Computed values

MACE-MPA-0 (a learned potential that was trained on PBE), at its own relaxed structure and not DFT's run on rocksalt caesium fluoride [Fm-3m] finished: ΔH_f = -2.6 eV per atom; vs expt.: formation enthalpy -530.8 kJ/mol, or -2.751 eV/atom (B1, 298 K)
r²SCAN run on strontium dinitrate [Pa-3] finished: theoretical band gap = 4.4 eV
RPBE run on SmBiW2O9 (samarium bismuth tungsten oxide) [Pnma] finished: ΔH_f = -2.2 eV per atom
vdW-DF2 run on LaPt [Cmcm] finished: V/N = 28 Å3/atom
QSGW run on NbI5 [P-1], on the r2SCAN+rVV10 structure finished: theoretical band gap = 1.7 eV; vs expt.: NbI5 (phase not stated): band gap 1.0 eV
BLYP run on C14 Laves phase Fe2Nb [P6_3/mmc] finished: spin moment at the Nb site = 0.12 Bohr magnetons, spin moment at the Fe site = 1.69 Bohr magnetons
r2SCAN+D4 run on chalcopyrite silver selenogallate [I-42d] finished: bulk modulus = 60 GPa; vs expt.: bulk modulus 54.8 GPa (chalcopyrite)
B3LYP run on aragonite-type lead(II) carbonate finished: theoretical direct gap E_g^dir = 5.30 eV; vs expt.: band gap 4.4 eV
r²SCAN run on NaBa4Sb3O12 [Im-3m] finished: atomisation energy per atom = 4.92 eV per atom
PBE0 run on NaClO3 [P213] finished: lattice parameter along the a axis = 6.618 Å; vs expt.: a = 6.58 Å (G0_1 (NaClO3 type), diffraction)
MS2 run on T′-phase neodymium copper oxide finished: lattice parameter along the a axis = 3.934 Å, c = 12.183 Å; vs expt.: a = 3.943, c = 12.155 Å (X-ray powder diffraction)
LAK run on alpha-sodium metathioantimonite finished: lattice parameter along the a axis = 5.940 Å, b-axis lattice constant = 5.940 Å, c = 6.936 Å, unit cell angle ∠(b, c) = 113.81 deg, unit-cell angle β = 113.88 deg, γ = 90.72 deg; vs expt.: a = 8.249, b = 8.278, c = 6.851 Å (monoclinic, powder XRD, on the paper's own axes)
r²SCAN run on bowieite (dirhodium trisulfide) finished: V/N = 16 Å3/atom; vs expt.: volume 15.54 Å³/atom (diffraction)
HSE run on ZnSb2O6 [P42/mnm] finished: ΔH_f = -1.4 eV per atom
r²SCAN run on ZrSnS3 (zirconium tin sulfide) [Pnma] (remark: without LO-TO splitting) finished: ω_max(Γ) = 332 cm-1; vs expt.: highest zone-centre phonon 331.5 cm⁻¹ (single crystal, 5 K, Raman)
PET-OMat (a learned potential that was trained on PBE), at its own relaxed structure and not DFT's run on dolomite CaMg(CO3)2 [R-3] finished: V/N = 11 Å3/atom; vs expt.: volume 10.69 Å³/atom (diffraction)
LAK run on molybdenum(II) iodide [Cmce] finished: lattice parameter along the a axis = 16.417 Å, b-axis lattice constant = 12.919 Å, c = 12.917 Å; vs expt.: a = 15.803, b = 12.562, c = 12.562 Å (diffraction, on the paper's own axes)
vdW-DF3-opt2 run on Cs3Bi2I6Cl3 [P-3m1] finished: V/N = 41 Å3/atom
HSE06+D3 run on Na2MnGe2Se6 [I4/mcm] (remark: D3 may have made this false) finished: theoretical direct gap E_g^dir = 2.41 eV
B3LYP run on antiperovskite Ni3MgC finished: lattice parameter along the a axis = 3.819 Å; vs expt.: a = 3.812 Å (cubic anti-perovskite)
r2SCAN+D3 run on Be4B [P4/nmm] finished: lattice parameter along the a axis = 3.324 Å, c = 6.948 Å; vs expt.: a = 3.365, c = 7.05 Å (tetragonal)
vdW-DF3-opt2 run on Lu-Sn compound Lu5Sn3 [P6_3/mcm] finished: lattice parameter along the a axis = 8.687 Å, c = 6.314 Å
r2SCANh run on hcp lutecium finished: spin moment at the Lu site = 0.37 Bohr magnetons
RPBE run on DyCuGe (dysprosium copper germanide) [P6_3mc] finished: P-wave velocity = 4.16 km s⁻¹, transverse elastic wave velocity = 2.43 km s⁻¹, T_D = 293 K